Calculations on Ti5GaAs2 (space group I4/mcm) with r2SCAN yield a volume of 16 Å³/atom. Calculations on intermetallic La2AuGa (space group Amm2, orthorhombic) with r2SCAN yield a volume of 28 Å³/atom. Calculations on Ca4 Co7 Cu1 O24 Sr4 (space group Cm, monoclinic) with r²SCAN+U yield a volume of 11 Å³/atom. Calculations on intermetallic BaRu2In9 (space group P6/mmm, hexagonal) with r2SCAN yield a volume of 25 Å³/atom. Calculations on K2PmInCl6 (potassium promethium indium chloride) (space group R3, rhombohedral) with r²SCAN+rVV10 yield a volume of 33 Å³/atom. Calculations on TiFeIn5 (space group P4/mmm) with r2SCAN yield a volume of 21 Å³/atom. Calculations on intermetallic YbAgSn (space group P-6m2, hexagonal) with r2SCAN yield a volume of 24 Å³/atom. Experimentally, YbAgSn (P-6m2) has a volume of 24.03 Å³/atom (diffraction). Calculations on Na4TlCu3F12 (sodium thallium copper fluoride) (space group Im-3, cubic) with r²SCAN+U yield a volume of 13 Å³/atom. With r2SCAN, we obtain for Ag14InGa (space group Amm2) a volume of 18 Å³/atom. Calculations on intermetallic PtCuAu2 (space group P4mm, tetragonal) with r2SCAN yield a volume of 15 Å³/atom. With r2SCAN, we obtain for Mg5Au4Ge (magnesium gold germanide) (space group P4/mmm, tetragonal) a volume of 18 Å³/atom. Calculations on Ag1 Cs1 S2 Se1 Zr1 (space group P2_1/m, monoclinic) with r²SCAN+rVV10 yield a volume of 26 Å³/atom. With r2SCAN, we obtain for O3 P1 Rb2 (space group C2/m, monoclinic) a volume of 20 Å³/atom. With r²SCAN+rVV10, we obtain for CsAcMgTe3 (cesium actinium magnesium telluride) (space group P2_1/m, monoclinic) a volume of 44 Å³/atom. Calculations on intermetallic Ba5Ga2 (space group Ibam, orthorhombic) with r2SCAN yield a volume of 42 Å³/atom. With r2SCAN, we obtain for Li3U2PuS6 (lithium uranium plutonium sulfide) (space group C2/m, monoclinic) a volume of 21 Å³/atom. Calculations on intermetallic NiPd4In (space group C2/m, monoclinic) with r2SCAN yield a volume of 15 Å³/atom. Calculations on Hg2CrPaO6 (mercury chromium protactinium oxide) (space group R-3, rhombohedral) with r²SCAN+U yield a volume of 13 Å³/atom. With r2SCAN, we obtain for intermetallic V2RhPt8 (space group C2/m, monoclinic) a volume of 15 Å³/atom. With r²SCAN+rVV10, we obtain for LaCuSnSe3 (lanthanum copper tin selenide) (space group Cmcm, orthorhombic) a volume of 25 Å³/atom. With r2SCAN, we obtain for intermetallic Y2ScFe9 (space group R-3m, rhombohedral) a volume of 15 Å³/atom. Calculations on Li2Tl2PaSe4 (lithium thallium protactinium selenide) (space group C2/m, monoclinic) with r²SCAN+rVV10 yield a volume of 26 Å³/atom. Calculations on Cu2 O5 S1 (space group Pnnm, orthorhombic) with r²SCAN+U yield a volume of 13 Å³/atom. Experiment gives Cu2 O5 S1 (C2/m) a volume of 11.94 Å³/atom (diffraction). Calculations on La2FePt3Ge4 (space group P-4m2) with r2SCAN yield a volume of 19 Å³/atom. Calculations on NiH3IO6·6H2O (space group Pc, monoclinic) with r²SCAN+rVV10 yield a volume of 8 Å³/atom. Calculations on intermetallic La5Au4Zn (space group P4/mmm, tetragonal) with r2SCAN yield a volume of 27 Å³/atom. With r2SCAN, we obtain for Ag4Cu2F9 (silver copper fluoride) (space group C2/c, monoclinic) a volume of 14 Å³/atom. Calculations on intermetallic LaTaRu2 (space group P4/mmm, tetragonal) with r2SCAN yield a volume of 19 Å³/atom. Calculations on C12H14O4S (space group P2_1, monoclinic) with r²SCAN+rVV10 yield a volume of 9 Å³/atom. With r2SCAN, we obtain for intermetallic Mg3Ag3AuZn2 (space group P-62m, hexagonal) a volume of 17 Å³/atom. With r2SCAN, we obtain for CdPuO4 (cadmium plutonium oxide) (space group Cmmm, orthorhombic) a volume of 14 Å³/atom. With r2SCAN, we obtain for intermetallic Mg2AgGa5 (space group I4/mmm, tetragonal) a volume of 18 Å³/atom.